Within PET-MAD-S 1.6 (machine-learned potential), AlZrZnSn (Pmmm, #47) is found to have a shear modulus (Hill average) of 42.95 GPa, a Young's modulus (Hill average) of 111.6 GPa, a Poisson's ratio (Hill average) of 0.299, a longitudinal speed of sound in a polycrystal of 4.712 km/s, a transverse speed of sound in a polycrystal of 2.524 km/s and an elastic Debye temperature of 316.7 K.
Within PET-MAD-S 1.6 (machine-learned potential), Al5P2Sb3 (C2) is found to have a volume of 25 Å³ per atom.
W3In (Pm-3n) was studied in MACE-MPA-0 (machine-learned potential) (remark: without LO-TO splitting), where its highest zone-center phonon frequency equals 190 cm⁻¹.
rock-salt GeSe was studied in SCAN+rVV10 (remark: doubtful: the cell's symmetry or starting geometry may have kept it from a lower structure), where its volume equals 22 Å³ per atom. In experiments on GeSe (Pnma), the volume is 22.57 Å³/atom (diffraction).
ordered InAl0.75Ga0.25O3 (P-1, #2) was studied in SevenNet-0 (machine-learned potential), where its formation energy equals -2.1 eV per atom.
Nb3Ru4Cu (I4/mmm, #139) was studied in SevenNet-l3i5 (machine-learned potential), where its volume equals 15 Å³ per atom.
BaSnN2 (I-42d, #122) was studied in r²SCAN, where its volume equals 19 Å³ per atom.
Within PET-OMat-S (machine-learned potential), CrCdInF6 (P312, #149) is found to have a shear modulus (Hill average) of 10.27 GPa, a Young's modulus (Hill average) of 27.63 GPa, an elastic constant C11 of 65.16 GPa, an elastic constant C12 of 41.72 GPa, an elastic constant C13 of 18.96 GPa and an elastic constant C33 of 25.38 GPa.